DFT results

Q: What does GGA-PBEsol give for tetragonal Nb<sub>2</sub>Ge in I4/mmm?
A: The density of states within about 0.2 eV of the Fermi energy is 0.554 states/eV per atom, the average Fermi velocity is 4.568 10⁵ m/s, the VRH shear modulus G is 90.42 GPa, the isotropic Young's modulus in the Voigt–Reuss–Hill (VRH) scheme is 233.2 GPa, the c<sub>11</sub> is 283.9 GPa and the c<sub>12</sub> is 137.3 GPa.

Task: estimate the LAK result for monoclinic Pt<sub>2</sub>PdAsTe in P2<sub>1</sub>/m.
Answer: density of states within about 0.2 eV of the Fermi energy 0.441 states/eV per atom

Task: estimate the DD-r2SCANH result for C11H17NO3 in P1 (-1.5% uniaxial strain along [001]).
Answer: calculated band gap E<sub>g</sub> 7.7 eV

Q: What does GGA-PBEsol give for Mn5CoPd3Pt in P4mm?
A: The density of states within about 0.2 eV of the Fermi energy is 0.511 states/eV per atom, the spin polarisation near the Fermi level is 12.10 % and the max. atomic spin moment m<sub>s</sub> is 3.932 Bohr magnetons.

Q: What does SCAN0 give for hexagonal ZnCdMgSe<sub>3</sub> in P6<sub>3</sub>mc (at 3 GPa)?
A: The calculated minimum direct band gap is 3.170 eV and the median ħω of optical transitions is 7.776 eV.

Task: estimate the GGA-PBEsol result for trigonal Sn<sub>2</sub>TiSc<sub>3</sub>N<sub>2</sub> in P3m1.
Answer: c<sub>33</sub> 248.4 GPa, c<sub>44</sub> 82.46 GPa, Hill-averaged Poisson ratio 0.227, aggregate compressional wave velocity V<sub>P</sub> 6.376 km/s, transverse sound velocity v<sub>t</sub> of the polycrystalline aggregate 3.791 km/s and Debye temperature from elastic constants 497.6 K

Task: estimate the r²SCAN result for CaPb2Nb3O9 in P-3m1.
Answer: mean atomic volume 13 A^3/atom

Task: estimate the PBEsol+D3(BJ) result for monoclinic PbSnBeMgAs<sub>4</sub> in C2 (remark: doubtful: the gap is so narrow that the bands may be crossed or inverted).
Answer: calculated band gap E<sub>g</sub> 0.0 eV

Q: What does GGA-PBEsol give for orthorhombic beryllium silicon nitride in Pna2<sub>1</sub> (-1.5% biaxial strain parallel to (010))?
A: The mean atomic volume is 8 A^3/atom.
In experiments on unstrained BeSiN2 (Pna21), the volume is 8.36 Å³/atom (diffraction).

Q: What does OFR2 give for tetragonal SnZr<sub>2</sub> in I4/mmm?
A: The ΔH<sub>f</sub> is -0.5 eV/atom.

Q: What does r2SCAN+D3(BJ) give for orthorhombic CdZn<sub>5</sub>SiO<sub>8</sub> in Immm?
A: The calculated band gap E<sub>g</sub> is 1.3 eV.

Task: estimate the PBE0-1/3 result for monoclinic InHgAgTe<sub>3</sub> in Cm.
Answer: calculated minimum direct band gap 1.404 eV

Task: estimate the HSE result for tetragonal CoLi<sub>2</sub>Sr<sub>2</sub>O<sub>2</sub>Se<sub>2</sub> in I4/mmm.
Answer: calculated band gap E<sub>g</sub> 0.0 eV

Task: estimate the r²SCAN result for cubic Mn<sub>4</sub>WHf in F-43m (uniaxial [111] strain of +3%).
Answer: mean atomic volume 13 A^3/atom

Task: estimate the RS-DDH result for tetragonal BaCs<sub>2</sub>F<sub>4</sub> in I4/mmm.
Answer: calculated minimum direct band gap 9.445 eV

Q: What does SCAN+rVV10 give for Ru3Ag2Co7 in P3m1 (remark: doubtful: it includes the strain energy of another functional's geometry)?
A: The ΔH<sub>f</sub> is 0.2 eV/atom.

Task: estimate the LDA result for CaOF in C2/m (+3.6% biaxial strain in the (001) plane, other dimensions held).
Answer: calculated band gap E<sub>g</sub> 3.3 eV

Q: What does HISS give for YInHf2O7 in Imma (on the lattice of YInIr2O7)?
A: The calculated minimum direct band gap is 3.917 eV.

Q: What does rev-vdW-DF2 give for Sc4Sb2Se9 in Cm?
A: The hole conductivity effective mass (directional harmonic mean) is 0.916 m₀.

Q: What does r²SCAN give for monoclinic Nb<sub>2</sub>Y<sub>2</sub>CSi<sub>2</sub> in C2/m (constrained to the Y<sub>2</sub>Cr<sub>2</sub>CSi<sub>2</sub> lattice)?
A: The density of states within about 0.2 eV of the Fermi energy is 0.652 states/eV per atom.

Task: estimate the r²SCAN result for Hg4Se3Te in R3m (-2% biaxial strain in the (0001) plane).
Answer: unit cell dimension a 4.360 Å, unit-cell edge length c 44.36 Å, theoretical density 7.958 g/cc, mean NN distance 2.679 Å, shortest Hg–X distance (X in the first shell) 2.642 Å and maximum first-shell Hg–neighbour separation r<sub>max</sub> 2.822 Å

Q: What does GGA-PBEsol give for tetragonal CuRh<sub>8</sub> in I4/mmm ([001]–[100] shear strain: +1.5%)?
A: The density of states within about 0.2 eV of the Fermi energy is 1.669 states/eV per atom, the total energy per atom referenced to zero strain is 1.550 meV atom⁻¹ and the shearing stress (τ) is 2.456 GPa.

Task: estimate the HSE result for tetragonal Ga<sub>2</sub>Ir<sub>2</sub>La in I4/mmm (remark: without LO-TO splitting).
Answer: top zone-centre optical mode 254 cm^-1

Q: What does r²SCAN give for hexagonal trinickel nitride in P6<sub>3</sub>22 (uniaxial [1-100] strain of +0.5%)?
A: The calculated band gap E<sub>g</sub> is 0.0 eV.